Computed values

Crystal	Space group	Case	Method	Atomic volume [Å3/atom]	experimental value
Sn2NbSiS6	P21	-	r²SCAN+rVV10	23.6	-
SrP<sub>2</sub>Se<sub>6</sub>	I4/mcm	-	r2SCAN meta-GGA	27.2	-
SrBaK<sub>2</sub>O<sub>3</sub>	P2<sub>1</sub>/m	spin-paired calculation	r2SCAN meta-GGA	25.1	-
TiCrN<sub>2</sub>	R-3m	-	r2SCAN meta-GGA	9.2	-
GaBa<sub>2</sub>O<sub>3</sub>	P-1	-	r2SCAN meta-GGA	20.2	-
Co<sub>2</sub>SbTe	P-6m2	-	r2SCAN meta-GGA	18.3	-
CrMn<sub>2</sub>SbS<sub>6</sub>	Cm	-	r²SCAN+rVV10	20.2	-
WIr3Si4	C2/m	-	r2SCAN meta-GGA	14.2	-
V<sub>2</sub>Hf<sub>6</sub>Sr<sub>4</sub>Ba<sub>3</sub>As<sub>2</sub>O<sub>17</sub>	I4/mmm	-	r2SCAN meta-GGA	15.2	-
Al<sub>2</sub>NbC<sub>3</sub>	R3m	-	r²SCAN+rVV10	11.9	-
Nb2Rh2B3	P63/mmc	-	r2SCAN meta-GGA	11.5	-
Pt<sub>4</sub>Zr<sub>3</sub>Sb<sub>4</sub>	P-43m	-	r2SCAN meta-GGA	23.3	-
Bi<sub>2</sub>Au<sub>3</sub>Rb<sub>3</sub>	R-3m	-	r²SCANh	34.6	-
Pd<sub>2</sub>SeS	Pmc2<sub>1</sub>	spin-paired calculation	r²SCAN+rVV10	18.5	-
Li2NbN2F	P-3m1	-	r2SCAN meta-GGA	9.9	-
Bi2AlO5	P1	no spin	r²SCAN+U+rVV10	12.9	-
VO	P6<sub>3</sub>/mmc	-	r²SCAN+U	10.0	VO (Fm-3m): volume = 8.74 Å³/atom (diffraction)
Cu<sub>2</sub>La<sub>2</sub>O<sub>5</sub>	Pmmn	-	r²SCAN+U	16.2	Cu2La2O5 (Pbam): volume = 12.53 Å³/atom (diffraction)
GaCo<sub>6</sub>Cr	Fm-3m	-	r2SCAN meta-GGA	11.3	-
PtRh<sub>3</sub>Fe<sub>4</sub>	I4/mmm	-	r2SCAN meta-GGA	13.5	-
Ti3Fe4Ge	Im-3m	-	r2SCAN meta-GGA	12.2	-
BaSr4Lu2Bi4O18	P21	-	r²SCANh	14.8	-
AgPF6	Fm-3m	-	r2SCAN meta-GGA	16.9	-
La3Mg3PtGe2	P-62m	-	r2SCAN meta-GGA	24.4	-